r2SCAN run on Cs3ReO4 (space group I-42m), (100) surface, 10.1 Å film finished: calculated lowest direct bandgap = 0.983 eV
MS-B86bl run on selenium (Se) (space group Pm-3m) finished: V/N = 22.1 A^3/atom; vs experiment: Se (P21/c): volume = 29.25 Å³/atom (150 K, diffraction)
BLYP run on δ-tungsten mononitride (space group P-6m2), Rh incorporated on the W sublattice, sublattice concentration 1/18 finished: density of states N(E) averaged over approximately EF ± 0.4 eV = 0.454 states/eV per atom
r²SCAN+rVV10 run on platinum sesquisulfide (Pt₂S₃) (space group R-3m), neutral Pt vacancy defect (3-fold site), 40-atom supercell, Pt-rich conditions finished: formation enthalpy = 2.59 eV
r2SCAN run on CsKTi₂O₁₂I₂ (space group C2) (remark: doubtful) finished: formation energy per atom = -1.74 eV/atom
PBEsol run on CaIn3 (space group P63/mmc), Sc substituting for Ca, 1 in 6 finished: density of states N(E) averaged over approximately EF ± 0.4 eV = 0.489 states/eV per atom
SevenNet-0 (machine-learned potential) run on Cs₂RbNbOF₅ (space group I4mm) finished: V/N = 21.7 A^3/atom
PBEsol run on GeSiC (space group Cm), (010) surface plane, 6.6 Å thick film finished: surface energy σ = 1.26 J/m^2
MACE-MPA-0 (machine-learned potential) run on PtPd₂Tl (space group P4/mmm) finished: V/N = 17.4 A^3/atom
r2SCAN run on BaAg₂Al₂ (space group P4/nmm), (100) surface plane, 9.2 Å thick film finished: surface energy σ = 0.79 J/m^2
r2SCAN run on Pt₄Pd₅Zn (space group Pmmm), (110) surface plane, 9.0 Å thick film finished: average nearest-neighbor distance = 2.716 Å, film thickness measured between the outermost atomic centers = 6.930 Å, minimum nearest-neighbour distance = 2.676 Å
GAM run on Fe₂NiGa (space group P4/mmm) finished: density of states N(E) averaged over approximately EF ± 0.4 eV = 0.721 states/eV per atom, spin polarization around the Fermi energy = -57.81 %, largest atomic spin magnetic moment = 2.612 Bohr magnetons
PBEsol run on Y5Sc3As8 (space group R-3m), neutral As vacancy (next to 3 Sc and 3 Y), 32-atom cell, from the pure elements finished: formation enthalpy = 3.15 eV
PBEsol run on YAu4Sn (space group P4/mmm), neutral Sn vacancy, 24-atom cell finished: density of states N(E) averaged over approximately EF ± 0.4 eV = 0.385 states/eV per atom
SevenNet-0 (machine-learned potential) run on AuCoS₂ (space group P2/c), neutral antisite Au on the S sublattice, 32-atom host supercell, chemical potentials taken from the elemental phases finished: formation enthalpy = 1.43 eV
HSEsol run on LaFeSi (space group P4/nmm) finished: calculated band gap Eg = 0.00 eV
PBEsol run on Hf7TiIr4 (space group Imma), middle pair (remark: doubtful: the cells may differ in a second way, such as a distortion that only some of them made, so their differences needn't come from the stated change) finished: E_int of the pair (< 0 for attraction) = -0.066 eV
r2SCAN run on AuCu₄Zn₄ (space group I4/mmm), Ag incorporated on the Zn sublattice, sublattice concentration 1/12 (remark: doubtful) finished: density of states N(E) averaged over approximately EF ± 0.4 eV = 0.288 states/eV per atom
OFR2 run on Nb₂In₅ (space group P4/mbm), (100) surface plane, 15.0 Å thick film (remark: doubtful: it includes the strain energy of another functional's geometry) finished: surface energy σ = 1.40 J/m^2
HSE06 run on Pt₃Sb₂ (space group Ibam) finished: density of states N(E) averaged over approximately EF ± 0.2 eV = 0.250 states/eV per atom
PBEsol+SOC run on MnFe₂CoPt₂ (space group P4mm), (110) surface plane, 3.7 Å thick film finished: density of states N(E) averaged over approximately EF ± 0.2 eV = 1.091 states/eV per atom, largest atomic spin magnetic moment = 3.551 Bohr magnetons, maximum absolute local orbital moment = 0.082 Bohr magnetons
r2SCAN run on TiS (space group P-6m2), Mo substituting for Ti, 1 in 18 finished: a-axis lattice constant = 3.267 Å, lattice parameter c = 3.202 Å, mean distance between the dopant and its 6 nearest neighbours = 2.485 Å, ΔV_atom/V_atom = -0.248 %
MS1 run on InGaS₂ (space group I4/mcm) finished: calculated band gap Eg = 0.18 eV
r²SCAN+D3(BJ) run on NbVO5 (space group C2/m), Sn substituting for Nb, 1 in 6 finished: energy of substitution = 5.92 eV